DFT results

antiperovskite La3AlN (Pm-3m) by r2SCAN meta-GGA → volume per atom 27 Å³ per atom
AcH₂ (actinium dihydride) (Fm3̄m) by r2SCAN meta-GGA → volume per atom 17 Å³ per atom
Ta4NiGe (P4/mcc) by r2SCAN meta-GGA → volume per atom 16 Å³ per atom
KPZn (P6₃/mmc) by r2SCAN meta-GGA → volume per atom 24 Å³ per atom [observed: volume 24.48 Å³/atom (diffraction)]
Heusler AlHfNi₂ (Fm3̄m) by r2SCAN meta-GGA → volume per atom 14 Å³ per atom